First-principles data

InAuSb (indium gold antimonide) (F-43m)
functional: WC
density of states within about 0.2 eV of the Fermi level: 0.555 states/eV per atom
mean Fermi velocity: 8.049 10⁵ m/s

intermetallic CoAu6 (R-3m)
functional: PET-OMat-S (machine-learned potential)
bulk modulus: 133 GPa

LuPt3Ge (lutetium platinum germanide) (P4mm)
functional: DFT (r2SCAN)
volume: 18.5 Å³ per atom

AgCuHgGeS4 (I-4), uniaxially strained by -3% along [100], zero transverse strain
functional: DFT (r2SCAN)
theoretical band gap: 0.34 eV

intermetallic RhAgCu6 (Pmm2)
functional: hybrid DFT (HSE06)
formation energy: 0.07 eV per atom

Hg2Be3Se3Te2 (Cm), uniaxial strain ε = -1% along [010]
functional: hybrid DFT (HSE06)
longest distance from Be to its first shell of neighbours: 2.494 Å
mean transverse strain: 0.250 %

intermetallic Ag7In2 (P-3m1)
functional: DFT-PBEsol
formation energy: -0.04 eV per atom

coesite (silica), (010) biaxial strain, ε = -1.6%
functional: DSH
theoretical smallest direct gap: 10.45 eV
observed: unstrained SiO2 (P42/mnm): optical gap = 8.75 eV (single crystal, 290 K, optical absorption threshold)

L10 AuCu (P4/mmm), -4.5% biaxial strain in the (100) plane
functional: rev-vdW-DF2
remark: doubtful
energy relative to the unstrained cell: 15.07 meV/atom

Cs2KRbSe6 (cesium potassium rubidium selenide) (Cm)
functional: PET-OMAD-S (machine-learned potential)
remark: without LO-TO splitting
highest zone-center phonon: 243 cm⁻¹

intermetallic Sc2PdGa2 (P4/mbm)
functional: HISS
volume: 18.1 Å³ per atom

Au2SnSb (gold tin antimonide) (P4/mmm), uniaxially strained by +1.6% along [110], zero transverse strain
functional: revTPSS
density of states within about 0.2 eV of the Fermi level: 0.449 states/eV per atom
mean Fermi velocity: 11.27 10⁵ m/s
energy relative to the unstrained cell: 3.081 meV/atom
uniaxial stress, positive in tension: 2.927 GPa

Ga5AlN3As3 (P3m1), (0001) biaxial strain, ε = -2.4%
functional: DFT (r2SCAN)
strain normal to the (0001) plane: 1.264 %

WSnSSe2Te (P3m1)
functional: DFT (LDA)
density of states within about 0.4 eV of the Fermi level: 0.240 states/eV per atom

CaInF6 (calcium indium fluoride) (Fm-3m), (001) biaxial strain, ε = -1.5%
functional: DFT (r2SCAN)
energy relative to the unstrained cell: 5.217 meV/atom
mean in-plane stress, positive in tension: -2.357 GPa

Ga2CS (I-42d)
functional: DFT (LDA)
hole mass (harmonic mean over directions): 0.321 m_e

HfGeSi2O8 (P3)
functional: HSE06@PBE
theoretical band gap: 6.43 eV

InB2N3 (P6_3/m)
functional: G0W0+BSE
refractive index at 589 nm with excitons: 2.429

Hf4CoNi3Ge4 (hafnium cobalt nickel germanide) (I-42m), (001) biaxial strain, ε = +1%
functional: DFT (r2SCAN)
theoretical band gap: 0.00 eV

KAgTlAlS4 (I-4)
functional: HSEsol
theoretical band gap: 2.13 eV

Mn3Co2IrSi6 (manganese cobalt iridium silicide) (C2/m)
functional: DFT-PBEsol
formation energy: -0.55 eV per atom

intermetallic Ti2Rh (I4/mmm), under 2.5 GPa pressure
functional: DFT-PBEsol
volume: 14.7 Å³ per atom

intermetallic Sc3Ag2Cu (P-3m1)
functional: r²SCAN+rVV10
density of states within about 0.4 eV of the Fermi level: 0.777 states/eV per atom

KAlSiO4 (I-4), -0.5% biaxial strain in the (001) plane
functional: mBJ
median energy of the optical transitions: 16.76 eV

GaAl4PAs4 (Imm2)
functional: DFT (r2SCAN)
remark: doubtful
electron effective mass: 0.33 electron masses

Ga3AlPAs3 (Pmm2), uniaxial strain ε = -1.5% along [100]
functional: SCAN
volume: 22.0 Å³ per atom

MoP2 (C2/m)
functional: hybrid DFT (HSE06)
remark: doubtful: it includes the strain energy of another functional's geometry
energy relative to the Cmc21 structure: 41.20 meV/atom

NaGaS2 (sodium gallium sulfide) (I-42d)
functional: SCAN
formation energy: -1.13 eV per atom

CsCdInCl6 (P312)
functional: DFT (r2SCAN)
shear modulus (Hill average): 6.26 GPa
Young's modulus (Hill average): 16.75 GPa
elastic constant C11: 32.07 GPa
elastic constant C12: 16.54 GPa
elastic constant C13: 11.95 GPa

Li2Lu2Pd2PbSi (R3m)
functional: DFT (r2SCAN)
electron effective mass: 0.36 electron masses

Ti4Mn2Rh4Au2Al3Ga (Fmm2), uniaxially strained by +3% along [010], zero transverse strain
functional: DFT (r2SCAN)
density of states within about 0.4 eV of the Fermi level: 0.381 states/eV per atom
energy relative to the unstrained cell: 11.77 meV/atom
uniaxial stress, positive in tension: 8.464 GPa

Ge8SiC7 (P3m1), under 1 GPa pressure
functional: r²SCAN+rVV10
density of states within about 0.4 eV of the Fermi level: 0.227 states/eV per atom